| Crystal | Space group | Case | Functional | Remark | Result | measured |
|---|---|---|---|---|---|---|
| Ba3TaTi2O9 | P4/mmm | - | SevenNet-l3i5 (machine-learned potential) | without LO-TO splitting | highest phonon wavenumber at q = 0 (without LO–TO splitting) 586 cm-1 | - |
| Li2GeO3 | Cmc2_1 | - | PBEsol | - | length of lattice vector a 9.603 angstrom; unit cell dimension b 5.459 angstrom; cell length c 4.851 angstrom; density ρ 3.514 g/cm³; average nearest-neighbour interatomic distance 1.808 angstrom | a = 9.634, b = 5.481, c = 4.843 Å (diffraction, on the paper's own axes), density = 3.5 g/cm³ (single crystal, 293 K, ultrasonic velocity) |
| RhPtPb4 | I422 | sheared by +6.75% between the [001] and [110] axes | r2SCAN | - | DOS within ~0.2 eV of E_F 0.551 states/eV per atom | - |
| NbSSe | P-6m2 | +1.5% uniaxial strain along [0001] | PBEsol | - | computed energy gap 0.00 eV | - |
| InGa3SeS3 | P3m1 | -2% uniaxial strain along [0001] | PBEsol+D3(BJ) | - | energy difference ΔE with respect to the unstrained lattice 1.831 meV atom⁻¹; uniaxial stress (+ tensile, − compressive) -1.237 GPa | - |
| Ba2AgO6I | Fm-3m | - | MACE-MPA-0 (machine-learned potential) | - | Hill shear modulus 31.03 GPa; aggregate Young's modulus Y (VRH) 80.59 GPa; stiffness matrix element C11 105.8 GPa; stiffness matrix element C12 47.13 GPa; stiffness matrix element C44 32.20 GPa; Poisson's ratio ν_H in the Hill approximation 0.299 | - |
| GeSnO4 | Cmmm | - | PBE | - | computed minimum direct energy gap 0.708 eV | - |
| YFe4Sn4Ge2 | I-42m | - | PBE | - | mean atomic volume 18.0 Å^3/atom | - |
| AuAlPI | R3m | on the lattice of AuAlPBr | r2SCAN | - | DOS within ~0.2 eV of E_F 0.334 states/eV per atom; average electron speed at the Fermi level 4.765 10⁵ m/s | - |
| Ta6Co7 | R-3m | - | MACE-MPA-0 (machine-learned potential) | - | ΔE_f -0.24 eV/atom | - |
| Mg2ZnO3 | P-3m1 | - | LDA | without LO-TO splitting | highest phonon wavenumber at q = 0 (without LO–TO splitting) 635 cm-1 | - |
| MgW | Cmmm | +1.5% equibiaxial strain in (001), other strain components zero | SCAN | - | DOS within ~0.2 eV of E_F 0.524 states/eV per atom; average electron speed at the Fermi level 5.157 10⁵ m/s; energy difference ΔE with respect to the unstrained lattice 9.932 meV atom⁻¹; mean in-plane stress (negative in compression) 6.286 GPa | - |